Rb3Cu8S6 (C2/m): calculated and measured properties

Volume: calculated: r²SCAN 19.2 Å³/atom; GGA-PBE 19.83 Å³/atom | expt.: 19.62 Å³/atom (diffraction)
Band gap: calculated: GGA-PBE 0.00 eV; r²SCAN 0.00 eV | expt.: 0 eV (metallic, no gap)